Calculated properties

formula	symmetry	case	theory	remark	calculated smallest valence-to-conduction band gap at the same k-point [eV]	measured
In2GaAsP2	I-4m2, no. 119	-	PBE0	doubtful: the cell isn't fully relaxed	1.818	-
LiCuGa2Se2S2	C2, no. 5	-1.2% biaxial strain parallel to (010)	DD-RSH-CAM	-	3.141	-
Se2O	C2, no. 5	-	DD-RSH-CAM	-	3.122	-
strontium gallate (SrGa2O4)	P21, no. 4	-	DSH	-	6.704	-
wurtzite indium(III) phosphide	P63mc, no. 186	-4.5% (10-10) biaxial strain, out-of-plane dimension fixed	r2SCAN0	-	2.652	InP (P63mc): band gap 1.42 eV (nanostructure, 300 K, photoluminescence)
silver aluminium sulfide (AgAlS2)	R-3m, no. 166	-	hybrid DFT (HSE06)	-	3.205	AgAlS2 (I-42d): band gap 3.19 eV (single crystal, 300 K, thermoreflectance)
SiC2N4	Pn-3m, no. 224	under 3 GPa pressure	DFT (LDA)	-	4.263	-
BSi2As	I-42d, no. 122	-	evGW0@r2SCAN	-	0.655	-
K2CdSiTe4	I-42m, no. 121	-	DD-RSH-CAM	-	2.245	-
FrLi3S2	P-3m1, no. 164	+2% biaxial strain parallel to (10-10)	hybrid DFT (HSE06)	-	3.654	-
KPH2	Imm2, no. 44	-	hybrid DFT (HSE06)	-	3.039	-
wurtzite indium(III) antimonide	-	-	HSE12	-	0.626	InSb (zincblende, F-43m): band gap 0.17 eV (300 K)